Simulation summary

Formula; Symmetry; System; observed; Theory; Remark; Result
Ba₃GaSe₅; P1̄; -; -; r2SCAN+rVV10; -; formation energy -1.81 eV per atom
anatase-type zirconium oxide; I4₁/amd; compare: structure; ZrO2 (P21/c): volume = 11.73 Å³/atom (298 K, diffraction), formation enthalpy = -1101 kJ/mol (at 298.15 K); DFT (LDA); -; "volume in LDA 13.90 Å³ per atom; formation energy in LDA -3.736 eV per atom"
KPt₄Ga₃; P4/mmm; -; -; r2SCAN+rVV10; -; formation energy -0.54 eV per atom
TiMn₂Co₄Sb₃; P3m1; -; -; DFT-r2SCAN; the magnetic order is undecided; "largest atomic moment 3.68 μB; magnetisation 0.00 T; size of the spin polarisation at Fermi level 0.00 %; lead of parallel spins over the best other order -3 meV per magnetic atom"
Cs₂CaCl₄; I4/mmm; -; -; r2SCAN+U, scaled to measurement; -; energy of Mn²⁺'s emission from r2SCAN+U 2.11 eV
CaCu₂Be₂Si; Cmmm; -; -; DFT-PBEsol; -; bulk modulus 107 GPa
Ba₁₈NiHf₈O₃₆; I4/mmm; element: O; -; r2SCAN+U; -; energy of a vacancy of O in a face 0.95 eV
AcWN3; P4mm; (211) surface; -; DFT-r2SCAN; -; surface energy 1.48 J/m²
ordered Ga₀.₅Al₀.₅S; R3m; -; -; r2SCAN+rVV10; -; formation energy -0.90 eV per atom
Hf9GeSi4; I4/mcm; -; -; DFT-r2SCAN; -; "density 11.42 g/cm³; energy above competing phases 45 meV/atom; cohesive energy 6.45 eV/atom; states at Fermi level 0.67 per eV per atom"
Ni₃SnAs; Pnma; -; -; DFT-r2SCAN; -; volume 14.0 Å³ per atom
K2Zn13Te14; Cmm2; -; -; r2SCAN+rVV10; -; formation energy -0.56 eV per atom
BiGeTeSeI; R3m; -; -; r2SCAN+D4; -; volume 31.8 Å³ per atom
Mn₃FeCo₄Sb₂(0001) surface; R3̄m; -; -; DFT-r2SCAN; -; surface energy 1.53 J/m²
magnesium metasilicate; Pmma; -; MgSiO3 (Pbca): volume = 10.39 Å³/atom (diffraction); DFT-r2SCAN; -; volume 11.1 Å³ per atom
AlCr₂O₅(110) surface; Cmcm; -; -; DFT-r2SCAN; -; surface energy 1.02 J/m²
Ra₃Ge₄Se; I4/mcm; -; -; DFT-r2SCAN; -; "density 6.37 g/cm³; energy above competing phases -18 meV/atom; cohesive energy 3.79 eV/atom"
Ti4NiGa10Ge; I4/mmm; -; -; DFT-r2SCAN; -; formation energy -0.38 eV per atom
Nb₂FeAl₃; P6₃/mmc; -; -; DFT-r2SCAN; -; magnetic moment 0.00 μB per atom
Zr₃WN₆; Ia3̄; -; -; DFT-r2SCAN; -; volume 12.5 Å³ per atom
VSb₂I₂(011̄4) surface; P3̄m1; -; -; r2SCAN+D3; -; surface energy 0.43 J/m²
Ca2AsN3; Cmc21; -; -; DFT-HSE06; -; calculated band gap 3.93 eV
Zn9In(CN2)10; P1; -; -; DFT-HSE06; -; calculated band gap 3.17 eV
Cs₂NaYBr₆; P2₁/c; -; -; an estimate of Ce³⁺'s light (r2SCAN+U ΔSCF and a learned potential's force constants, scaled to measurement); -; estimated energy of Ce³⁺'s 5d-4f emission 3.38 eV
Li₂AgSbS₄; I4̄2m; -; -; DFT-r2SCAN; -; magnetic moment 0.00 μB per atom
Cu₂₃O₁₂; P222; -; -; DFT-r2SCAN; -; "shear modulus 10 GPa; Young's modulus 28 GPa"
Ba₄NiFeMo₂O₁₂; P4/mmm; -; -; DFT-r2SCAN; -; "density 6.64 g/cm³; energy above competing phases 13 meV/atom; cohesive energy 5.68 eV/atom; states at Fermi level 0.21 per eV per atom"
La₃CdP₃Te; R3m; -; -; DFT-r2SCAN; -; "density 5.34 g/cm³; energy above competing phases 34 meV/atom; cohesive energy 4.64 eV/atom"
Ta₂FeCoSiSb; Pmn2₁; -; -; r2SCAN+rVV10; -; volume 15.8 Å³ per atom
Hf₆Nb₄₃Ge₂₃; Pm; -; -; DFT-r2SCAN; -; magnetic moment 0.00 μB per atom
Y3HfN4; R-3m; -; -; DFT-r2SCAN; -; volume 13.7 Å³ per atom
SnV2O7; P21; -; -; DFT-r2SCAN; -; volume 16.3 Å³ per atom